According to DFT-PBEsol, Hf2Zr3TiN6 (Cm, No. 8) has a lattice constant a of 10.53 Å, a lattice constant b of 3.168 Å, a lattice constant c of 8.978 Å, a density of 9.352 g/cm³, a mean distance to the nearest neighbour of 2.210 Å and a β of the conventional cell of 115.3 °.
According to DFT-PBEsol, indite (FeIn2S4) (ferromagnetically ordered) has a volume of 21 Å³ per atom.
At the LAK level, SiGeO4 (F-43m, No. 216) shows a mean electron mass of 0.51 electron masses.
At the DFT (LDA) level, HfSe2 (P4_2/nmc, No. 137) shows a lowest optical phonon at the zone centre (negative if imaginary) of -43.97 cm⁻¹.
At the DFT-PBE level, Rb3Na2Br5 (I4/mmm) (at 2 GPa) shows a lattice constant a of 4.589 Å, a lattice constant c of 31.89 Å, a density of 3.470 g/cm³, a mean distance to the nearest neighbour of 3.110 Å, a shortest distance from Na to its first shell of neighbours of 2.981 Å and a longest distance from Na to its first shell of neighbours of 3.247 Å.
According to DFT-PBEsol, LiCu (R-3m, No. 166) has a density of 4.773 g/cm³, a mean distance to the nearest neighbour of 2.567 Å, a lattice constant a of 2.567 Å, a lattice constant c of 12.89 Å and a mean distance from the Cu site to its 12 nearest neighbours of 2.589 Å.
According to DFT-PBEsol, TiNbSi4 (F222, No. 22) has a lattice constant a of 4.778 Å, a lattice constant b of 8.244 Å, a lattice constant c of 8.584 Å, a density of 4.972 g/cm³, a mean distance to the nearest neighbour of 2.535 Å and a shortest distance from Nb to its first shell of neighbours of 2.575 Å.
According to DFT-PBEsol, TaMoCo6 (P-6m2, No. 187) ((0001) biaxial strain, ε = -1.5%) has a volume of 11 Å³ per atom.
At the DFT (LDA) level, ScB2N3 (Amm2, No. 38) (remark: doubtful: it includes the strain energy of another functional's geometry) shows an energy of formation of -1.2 eV per atom.
At the DFT-r2SCAN level, an ultrathin sheet of WSe2 (biaxially strained in plane by +2.4%) shows a calculated band gap of 0.0 eV.
According to DFT-PBEsol, PdFe3 (Fm-3m, No. 225) (remark: doubtful) has a spin polarisation near the Fermi level of -70.18 %.
At the PBE+D3(BJ) level, LiNO3 (R3m, No. 160) shows a mean electron mass of 2.64 electron masses.
According to rev-vdW-DF2, In3Al3PSb5 (P3m1, No. 156) has a volume of 32 Å³ per atom.
According to BLYP, an ultrathin sheet of Sn2BiNbO6 (biaxially strained in plane by +3.2%) has a calculated smallest direct gap of 2.857 eV.
At the DFT-r2SCAN level, Ta2Nb3C5 (R-3m, No. 166) (with the lattice vectors of Ta2Nb3N5) shows a mean distance to the nearest neighbour of 2.200 Å and a mean distance from the C site to its 6 nearest neighbours of 2.206 Å.
At the DFT-PBEsol level, Cd2TiSnO6 (R3) (+2% biaxial strain in the (0001) plane) shows a mean in-plane stress, positive in tension of 5.967 GPa.
According to GFN1-xTB (tight binding), GeSi3 (P-4m2, No. 115) ((100) biaxial strain, ε = +3%) (remark: without LO-TO splitting) has a top optical phonon of 413 cm⁻¹. When Si0.75Ge0.25 (diamond-type random alloy, Fd-3m) is measured, the highest zone-centre phonon is 502 cm⁻¹ (film, 300 K, Raman scattering).
At the DFT-PBE level, GeHf2N4 (P2_1/m, No. 11) shows a mean electron mass of 0.42 electron masses.
According to DFT-PBEsol, CoPt2NiAl4 (I4mm, No. 107) has a lattice constant a of 4.032 Å, a lattice constant c of 12.85 Å, a density of 9.790 g/cm³, a mean distance to the nearest neighbour of 2.513 Å, a shortest distance from Al to its first shell of neighbours of 2.486 Å and a longest distance from Al to its first shell of neighbours of 3.242 Å.
At the MACE-MPA-0 (machine-learned potential) level, La2Mn3Ir3Ge4 (P2/m) (+1.5% biaxial strain in the (001) plane, other dimensions held) shows an energy relative to the unstrained cell of 5.634 meV/atom and a mean in-plane stress, positive in tension of 3.249 GPa.
According to DFT (LDA), an ultrathin sheet of ZnSnS2 has a mean in-plane Young's modulus of the sheet of 61.80 N/m.
According to r2SCAN+D4, cubic spinel CdIn2O4 (remark: without LO-TO splitting) has a top optical phonon of 609 cm⁻¹.
According to MACE-MPA-0 (machine-learned potential), CoNi2Cu (P4mm, No. 99) ((001) biaxial strain, ε = -1%) has a volume of 11 Å³ per atom.
At the DFT-PBEsol level, SiZr3O8 (R-3m, No. 166) shows a volume of 10 Å³ per atom.